Calculated properties

Y6Ir4AgAu (I4/mmm), on the lattice of Y6Cu4AgAu by HSE → calculated band gap 0.00 eV
Ag4Cd2SiGeS8 (Pm), -2% biaxial strain in the (001) plane by Hartree-Fock → calculated band gap 8.81 eV
Mg2Ge2Sb3P (C2) by HSE → calculated band gap 1.17 eV
TiRhPdGa (F-43m), on the lattice of MnRhPdGa by GGA-PBEsol → calculated band gap 0.00 eV
Hf3TiRh4Si4 (P-1) by HSE12 → calculated band gap 0.00 eV
TlOBr (Pmmn) by CAM-B3LYP → calculated band gap 4.08 eV
Cr2Rh3 (I4/mmm), +6.75% shear strain between [110] and [001] by TPSS → calculated band gap 0.00 eV
NaPbSb (P63mc) by rSCAN (remark: doubtful: the gap is so narrow that the bands may be crossed or inverted) → calculated band gap 0.05 eV
8H-zinc monosulfide, +1.2% biaxial strain in the (11-20) plane by GGA-PBEsol → calculated band gap 1.96 eV; vs observed: unstrained ZnS (8H, P63mc): band gap = 3.83 eV
C3H6MoN2O6 (P21/m), at 3 GPa by GW (G₀W₀@r2SCAN) → calculated band gap 5.32 eV
Cr2AuN (Pmmn) by HSE (remark: not the ground state; doubtful) → calculated band gap 0.00 eV
LaGdGeN2O2 (P3m1) by HSE → calculated band gap 2.59 eV
silicon(IV) oxide (P212121), +2% biaxial strain in the (010) plane by HSE → calculated band gap 7.44 eV; vs observed: unstrained SiO2 (phase not stated): band gap = 9.0 eV (indirect)
Mo2Zn2C (P63/mmc) by BEEF-vdW → calculated band gap 0.00 eV
W3Se3S2Te (Cm), +2.25% shear strain between [100] and [010] by r2SCANh → calculated band gap 1.40 eV
YNi2In (P63/mmc) by HSE → calculated band gap 0.00 eV
VNi2Si (P21/m), at 5 GPa by GGA-PBEsol → calculated band gap 0.00 eV
AgCu (P4/mmm), +2% uniaxial strain along [100] by HSE → calculated band gap 0.00 eV
Hf2ZrSn2Se10 (P-3m1), +2% biaxial strain in the (0001) plane by r²SCAN → calculated band gap 0.80 eV
MgPbSSe (R3m), -1.2% uniaxial strain along [0001] by HSE06@PBE → calculated band gap 1.27 eV
simple cubic arsenic by r²SCAN → calculated band gap 0.00 eV; vs observed: As (Cmce): band gap = 0.29 eV (quoted from a scanning tunnelling study)
TaPd2Au (I4/mmm) by HISS → calculated band gap 0.00 eV
Ti2HfVN4 (R3m), -3% biaxial strain in the (0001) plane by GGA-PBEsol → calculated band gap 0.00 eV
MnAg3 (I4/mmm) by HSE (remark: not the ground state) → calculated band gap 0.00 eV